Simulation summary

rhombohedral FeLa₂MgS₆ (space group No. 148) by PBEsol => elastic constant C13 49.96 GPa, elastic constant C33 96.35 GPa, elastic constant C44 20.27 GPa, largest spin moment on one atom 1.529 μB, Poisson's ratio (Hill average) 0.368, longitudinal speed of sound in a polycrystal 4.732 km/s
rhombohedral PtMnF₆ (space group No. 148) by r²SCAN => volume 13 Å³ per atom [measured: volume = 13.30 Å³/atom (diffraction)]
orthorhombic BS (space group No. 42), using the BSe cell parameters by DD-RSH-CAM => computed smallest direct gap 4.257 eV
orthorhombic Sr₅Se₄Te (space group No. 71), +3.6% axial strain in the [001] direction by PBEsol => energy relative to the unstrained cell 7.179 meV/atom, uniaxial stress, positive in tension 2.062 GPa
trigonal Al₂GaPAs₂ (space group No. 156), at 1 GPa by PBEsol => lowest optical phonon at the zone centre (negative if imaginary) 58.53 cm⁻¹, mean lattice thermal conductivity at 300 K 30.61 W/(m K), lattice thermal conductivity across the c axis at 300 K 34.58 W/(m K), lattice thermal conductivity along the c axis at 300 K 22.68 W/(m K), mean lattice thermal conductivity at 300 K with a single isotope of each element 30.92 W/(m K)
YNi2GeSb (space group I4mm) by PET-OMat-S (machine-learned potential) => volume 18 Å³ per atom
rhombohedral CdS (space group No. 160), biaxial ε_∥ = +0.75%, (0001) plane by PBEsol (remark: without LO-TO splitting) => highest zone-center phonon frequency 292 cm⁻¹ [measured: CdS (F-43m): highest zone-centre phonon = 246 cm⁻¹ (film, 4.1 nm, 100 K, in situ resonant Raman)]
tetragonal Ag₃LiY₂Ba₂ (space group No. 107) by PBEsol => bulk modulus 36 GPa
Hf4AgGaN2 (space group P-6m2) by r²SCAN => formation energy -1.1 eV per atom
trigonal Hf₂LiN₃ (space group No. 164) by r²SCAN => density 9.817 g/cm³, mean distance to the nearest neighbour 2.177 Å, lattice constant a 3.206 Å, lattice constant c 7.712 Å, mean distance from the Li site to its 6 nearest neighbours 2.357 Å
alpha-SnWO₄, biaxial ε_∥ = +2.25%, (100) plane by HSE06 => energy relative to the unstrained cell 7.548 meV/atom, mean in-plane stress, positive in tension 3.781 GPa
cubic InPd₃ (space group No. 221) by AM05 => lowest optical phonon at the zone centre (negative if imaginary) 128.2 cm⁻¹
rhombohedral ZnSrNBr (space group No. 166) by r²SCAN => volume 19 Å³ per atom
CuNb2S5O (space group P1), +3% uniaxial strain along [010] by PBEsol => lowest optical phonon at the zone centre (negative if imaginary) 75.51 cm⁻¹
rhombohedral In₂GaNaI₆ (space group No. 148) by r²SCAN+SOC => formation energy -0.8 eV per atom
TlNaCu2Se2 (space group P-3m1) by r²SCAN => mean electron effective mass 0.46 electron masses
tetragonal Cu₄Pd (space group No. 87) by PBEsol => bulk modulus 176 GPa
orthorhombic LiV₃ (space group No. 65) by PBEsol => density of states within about 0.2 eV of the Fermi level 1.074 states/eV per atom, mean Fermi velocity 2.950 10⁵ m/s, Drude plasma energy (mean over directions) 5.128 eV, resistivity times mean free path, ρλ (mean over directions) 7.391 10⁻¹⁶ Ω m²
rhombohedral AlB₄P₃As₂ (space group No. 160), at 6 GPa by PBEsol (remark: without LO-TO splitting) => highest zone-center phonon frequency 790 cm⁻¹
monoclinic AuRbKBr₃I (space group No. 6) by r²SCAN (remark: without LO-TO splitting) => highest zone-center phonon frequency 176 cm⁻¹
orthorhombic PbCaSe₂ (space group No. 65) by HSE06 => computed band gap 1.1 eV
monoclinic Ni₄TeS₃ (space group No. 6) by r²SCAN+rVV10 (remark: without LO-TO splitting) => highest zone-center phonon frequency 364 cm⁻¹
Rb4H4TeSSe2 (space group Cm) by optB88-vdW => mean electron effective mass 0.33 electron masses
trigonal RhAgCs₂Cl₆ (space group No. 164), biaxial ε_∥ = -1%, (101̄0) plane by r²SCAN => static dielectric constant 7